First-principles data

formula, space group, case, theory, volume [Å³ per atom], expt.
In7Pb5, Pmm2, +2.25% biaxial strain in the (001) plane, DFT (PBEsol), 28, -
C₂N₂S₂Se, Pnma, under an applied pressure of 1 GPa, PET-OMat-S+D3(BJ) (machine-learned potential), 18, C2N2S2Se (Pnma) at ambient pressure: volume 20.37 Å³/atom (diffraction)
SnCu₂BaGe, I4mm, (001)-plane biaxial strain: +2.4%, HSE06 hybrid DFT, 23, -
GaPtTiLi, F4̄3m, -, DFT-LDA, 14, -
SrBaSTe, R3m, -, PET-MAD-S 1.6+D3(BJ) (machine-learned potential), 34, -
barium metaniobate (BaNb₂O₆), Pmma, -, r2SCAN meta-GGA, 14, BaNb2O6 (P21/c): volume 13.86 Å³/atom (diffraction)
C6HF2N3O6, C2, -, HSE06+D3, 13, -
yttrium orthotantalate (YTaO₄), P4̄m2, under an applied pressure of 5 GPa, SevenNet-0 (machine-learned potential), 11, YTaO4 (P2/c) at ambient pressure: volume 12.25 Å³/atom (diffraction)